We ran PBEsol on Pb6S2SeTe3 (space group No. 47) and found that its theoretical bandgap is 0.0 eV.

We ran mBJ on Al5As3Se3 (space group Pmm2) (at 2 GPa) (remark: doubtful) and found that its me* is 0.37 m_e.

We ran G0W0+BSE on Ba2SnTiO6 (space group No. 225) ([110] axis strained uniaxially by -3%) and found that its exciton binding energy (lowest direct state) is 0.740 eV, its first bright exciton energy EX is 4.435 eV and its refractive index at 589 nm including excitonic effects is 2.289.

When Ga3AlNP3 (space group No. 38) is calculated with r2SCAN, the incompressibility is 103 GPa.

When CePt2Zn3 (space group No. 191) (-3% (0001) biaxial strain, out-of-plane dimension fixed) is calculated with r2SCAN, the magnetization M is 0.1 μB per atom.

When trigonal yttrium oxide fluoride is calculated with HSE06+D3(BJ), the theoretical bandgap is 6.6 eV. As measured, YOF (R-3m) has a band gap of 7.2 eV (powder).

We ran r2SCAN on CdCr2VO6 (space group R3) (R3 order with 100% unlike pairs) and found that its average volume per atom is 10 Å³/atom.

We ran PBEsol on MnPb4 (space group Fmmm) (remark: not the ground state) and found that its maximum local spin moment is 3.377 μ_B.

We ran PBEsol on HfPdMn (space group I4mm) and found that its heat of formation is -0.3 eV atom⁻¹.

When IrCo5Ag2 (space group No. 38) ([001] axis strained uniaxially by -0.5%) is calculated with PBEsol, the largest Co–ligand distance in the first coordination shell is 2.732 Å and the strain averaged over the two transverse directions is 0.197 %.

We ran r2SCAN on PdNi3GeSi3 (space group R3) (+1% uniaxial strain along [11-20]) and found that its average volume per atom is 12 Å³/atom.

We ran MACE-MPA-0 (machine-learned potential) on wurtzite cadmium(II) selenide (space group No. 186) (under +6.75% shear between [0001] and [11-20]) and found that its ΔE vs. the undeformed cell is 4.855 meV/atom and its shearing stress (τ) is 0.764 GPa.

We ran LDA on CsNbCl3 (space group No. 194) (at the lattice parameters of CsVCl3) (remark: doubtful: the k-mesh, or the interpolation on it, may be too coarse) and found that its electronic density of states near the Fermi level (within about 0.2 eV) is 0.616 states/eV per atom.

We ran r2SCAN on ScMn2Zn4 (space group I4/mmm) (remark: not the ground state) and found that its electronic density of states near the Fermi level (within about 0.2 eV) is 0.500 states/eV per atom, its near-EF spin polarization is -36.64 %, its G_Hill is 50.99 GPa, its VRH Young's modulus is 128.7 GPa, its single-crystal elastic constant C11 is 169.6 GPa and its single-crystal elastic constant C12 is 65.00 GPa.

We ran HSE06 on FeCoB2 (space group No. 11) (ordering with P21/m symmetry, 40% of pairs unlike) and found that its electronic density of states near the Fermi level (within about 0.4 eV) is 0.206 states/eV per atom, its near-EF spin polarization is -13.84 % and its maximum local spin moment is 2.159 μ_B.

When Mg8Si3GeO16 (space group No. 6) is calculated with r2SCAN, the median photon energy of the optical transitions is 12.95 eV.

We ran r2SCAN on Hg2Mg2S3Te (space group No. 8) and found that its median photon energy of the optical transitions is 4.950 eV.

We ran r2SCAN on SnHg3Se4 (space group No. 121) (remark: doubtful: the gap is so narrow that the bands may be inverted) and found that its hole effective mass (harmonic mean over directions) is 0.722 m_e.

When Ni7Al2 (space group P-3m1) is calculated with BEEF-vdW, the electronic density of states near the Fermi level (within about 0.2 eV) is 0.855 states/eV per atom.

When Zn2AlBiO6 (space group No. 146) is calculated with MACE-MPA-0 (machine-learned potential), the incompressibility is 174 GPa.

When Bi4Se3Te3 (space group R3m) (+1.6% uniaxial strain along [11-20]) is calculated with rev-vdW-DF2, the average volume per atom is 32 Å³/atom.

When AlGa5N5As (space group P3m1) (at 12 GPa) is calculated with rev-vdW-DF2, the theoretical bandgap is 0.0 eV.

When LuAuSi (space group No. 187) is calculated with r²SCAN+D4, the electronic density of states near the Fermi level (within about 0.2 eV) is 0.215 states/eV per atom.

We ran PBEsol on Cs4Ge2Cl4IBr3 (space group No. 38) and found that its softest optical mode frequency at q = 0 (negative if unstable) is -98.99 1/cm and its refractive index at 193 nm is 1.909.

When V4ZnAlC2 (space group No. 187) ([1-100] axis strained uniaxially by +2%) is calculated with HSE06, the average volume per atom is 12 Å³/atom.

When HfCuCd (space group No. 189) is calculated with r2SCAN, the electronic density of states near the Fermi level (within about 0.2 eV) is 0.615 states/eV per atom.

We ran rVV10 on C2H6N10S2 (space group No. 2) (biaxial ε∥ = -0.5%, (001) plane) and found that its ΔE vs. the undeformed cell is 0.089 meV/atom and its mean biaxial stress (tension positive) is -0.238 GPa.

When titanite-type CaGe2O5 (space group C2/c) (at 4 GPa) is calculated with GLLB-SC, the hole effective mass (harmonic mean over directions) is 2.787 m_e.

When Hf4PdPtNi2Si4 (space group No. 6) is calculated with TPSS, the me* is 0.77 m_e.

We ran HSE06 on SnAsS3 (space group No. 148) (at the lattice parameters of SnPS3) and found that its theoretical Eg^dir is 1.482 eV.

We ran PET-OMat-S (machine-learned potential) on PrRhNiSnSb (space group No. 129) and found that its incompressibility is 105 GPa.

We ran HSE06 on AuBiTe (space group No. 15) and found that its heat of formation is -0.1 eV atom⁻¹.